Crystal, Space group, System, lab value, Functional, Remark, Result
IrRuTiMg, F-43m, +2% biaxial strain in the (111) plane, -, DFT-PBEsol, -, "near-Fermi-level density of states (DOS, window half-width ≈ 0.2 eV) 0.720 states/eV per atom; avg. Fermi velocity vF 4.320 10⁵ m/s; energy difference ΔE with respect to the unstrained lattice 11.56 meV/atom; mean in-plane normal stress in the tension-positive convention 6.362 GPa"
Zn3TeS2, I212121, +2% biaxial strain in the (001) plane, -, DFT-r2SCAN, -, low-frequency dielectric constant 17.0
full-Heusler Co2MnSi, -, -1% biaxial strain in the (001) plane, "unstrained Co2MnSi (L2_1 full Heusler, Fm-3m): saturation moment per atom = 1.268 μB (4 K, neutron diffraction)", PBEsol+SOC, -, magnetization M 1.25 μB/atom
ScGa4YN6, P3m1, -, -, DFT-PBEsol, -, formation energy from the elements -0.84 eV/atom
V4W3Ta2, P-3m1, -, -, DFT-PBEsol, -, bulk modulus B0 238 GPa
TiPt2Se5Te, Cm, at 3 GPa, -, r2SCAN+D3(BJ), without LO-TO splitting, top zone-centre optical mode 319 cm^-1
NaLiHgF6, P312, -, -, PET-MAD-S 1.6 (machine-learned potential), -, bulk modulus B0 33 GPa
PbBa2F6, Immm, -, -, HSE06+BSE, -, binding energy of the first direct exciton 1.474 eV; lowest bright exciton energy 5.189 eV; 589 nm refractive index with excitonic contributions included 1.724
Pd5Ti3, P4/mmm, +1.5% biaxial strain in the (001) plane, -, DFT-PBEsol, without LO-TO splitting, top zone-centre optical mode 265 cm^-1
CoK2F2Br2, C2/m, "+2% biaxial strain in the (001) plane, other dimensions held", -, r2SCAN+rVV10, doubtful: the cell isn't fully relaxed, calculated band gap Eg 1.60 eV
MgZrIrIn, F-43m, -, -, r2SCANh, -, "calculated direct gap Eg,dir 2.014 eV"
BaHOI, P63mc, -, -, SG4, -, low-frequency dielectric constant 7.8
MoTa4, I4/m, -, -, DFT-PBEsol, -, "near-Fermi-level density of states (DOS, window half-width ≈ 0.2 eV) 1.049 states/eV per atom; shear modulus (VRH average) 70.25 GPa; isotropic Young's modulus in the Voigt–Reuss–Hill (VRH) scheme 190.3 GPa; elastic stiffness constant C11 315.7 GPa; elastic stiffness constant C12 167.3 GPa; elastic stiffness constant C13 170.6 GPa"
GaRhSr, P4/nmm, -0.75% biaxial strain in the (001) plane, -, DFT-HSE06, -, V/N 24.2 Å3/atom
CsAsO3, Pmmn, -, -, evGW0@r2SCAN, -, calculated band gap Eg 6.20 eV
AlZn2Ag4, Cmmm, -, -, OFR2, doubtful, "near-Fermi-level density of states (DOS, window half-width ≈ 0.2 eV) 0.336 states/eV per atom"